Computed values

K₃P (P6₃/mmc) | DFT (r2SCAN) (remark: with a line 81% as strong at 145 cm⁻¹) | wavenumber of the strongest IR band 167 cm^-1
H₃IO₂ (P-1) | r2SCAN+D4 | wavenumber of the strongest IR band 2765 cm^-1 | integrated molar absorption coefficient of the strongest IR line 3980 km/mol per formula unit | ΣI_IR/V (all modes) 91.63 km/mol per Å³ | highest zone-centre vibrational wavenumber excluding the longitudinal-optical (LO) shift 3697 cm^-1
F₃PS (Pnma) | r2SCAN+D4 | wavenumber of the strongest IR band 949 cm^-1 | integrated molar absorption coefficient of the strongest IR line 501 km/mol per formula unit | ΣI_IR/V (all modes) 13.84 km/mol per Å³ | highest zone-centre vibrational wavenumber excluding the longitudinal-optical (LO) shift 1011 cm^-1
O₃Sb₂ (Cmc2₁) | r2SCAN+D4 | wavenumber of the strongest IR band 158 cm^-1 | integrated molar absorption coefficient of the strongest IR line 2403 km/mol per formula unit | ΣI_IR/V (all modes) 54.12 km/mol per Å³ | highest zone-centre vibrational wavenumber excluding the longitudinal-optical (LO) shift 748 cm^-1; vs measured: O3Sb2 (Pccn): highest zone-centre phonon 683.3 cm⁻¹ (powder, Raman)
BaLu₂O₄ (Pnma) | DFT (r2SCAN) | wavenumber of the strongest IR band 253 cm^-1 | integrated molar absorption coefficient of the strongest IR line 1900 km/mol per formula unit | ΣI_IR/V (all modes) 52.16 km/mol per Å³ | relative contribution of the strongest band to the total infrared intensity 35 % | highest zone-centre vibrational wavenumber excluding the longitudinal-optical (LO) shift 582 cm^-1
LiAlS2 (Pna21) | r2SCAN+rVV10 | wavenumber of the strongest IR band 449 cm^-1 | integrated molar absorption coefficient of the strongest IR line 385 km/mol per formula unit | ΣI_IR/V (all modes) 22.57 km/mol per Å³ | relative contribution of the strongest band to the total infrared intensity 22 % | highest zone-centre vibrational wavenumber excluding the longitudinal-optical (LO) shift 477 cm^-1
Tl2Ag2SiS4 (Fddd) | r2SCAN+rVV10 | wavenumber of the strongest IR band 472 cm^-1 | integrated molar absorption coefficient of the strongest IR line 632 km/mol per formula unit | ΣI_IR/V (all modes) 12.77 km/mol per Å³ | relative contribution of the strongest band to the total infrared intensity 23 % | highest zone-centre vibrational wavenumber excluding the longitudinal-optical (LO) shift 514 cm^-1